DFT results

rVV10 gives C10H8Br2Cl2Sb2Pt (space group P-1) a volume of 15 Å³ per atom.

LDA+U predicts that SnW2O8 (space group P-3m1) has a hole mass (harmonic mean over directions) of 2.843 m_e.

hybrid DFT (HSE06) gives Sc6TeO12 (space group R-3) (external pressure of 12 GPa) a calculated smallest direct gap of 5.884 eV and a median energy of the optical transitions of 10.83 eV.

hybrid DFT (HSE06) gives AlB2-type zirconium boride (uniaxially strained by +2% along [0001]) a density of states within about 0.2 eV of the Fermi level of 0.080 states/eV per atom, an energy relative to the unstrained cell of 5.325 meV/atom and a uniaxial stress, positive in tension of 8.299 GPa.

DFT (r2SCAN) predicts that PbSnZnSe3 (space group I4mm) has a density of 6.624 g/cm³, a mean distance to the nearest neighbour of 2.594 Å, a lattice constant a of 4.248 Å, a lattice constant c of 17.45 Å and a mean distance from the Se site to its first shell of neighbours of 2.809 Å.

vdW-DF2 predicts that CdGaBiSe (space group R3m) (remark: without LO-TO splitting) has a highest zone-center phonon frequency of 180 cm⁻¹.

DFT (PBEsol) gives FeSeO4 (ferrous selenate) (space group Cmcm) (remark: not the ground state) a density of states within about 0.4 eV of the Fermi level of 0.431 states/eV per atom, a spin polarisation near the Fermi level of -78.23 % and a largest spin moment on one atom of 1.637 μB.

r2SCAN+D3(BJ) predicts that oxammite (C2H10N2O5) (external pressure of 8 GPa) has a lattice constant a of 7.580 Å, a lattice constant b of 10.37 Å, a lattice constant c of 3.132 Å, a density of 1.918 g/cm³, a mean distance to the nearest neighbour of 1.094 Å and a shortest distance from C to its first shell of neighbours of 1.249 Å. In the lab, C2H10N2O5 (P21212) shows a = 8.017, b = 10.309, c = 3.735 Å (diffraction, on the paper's own axes).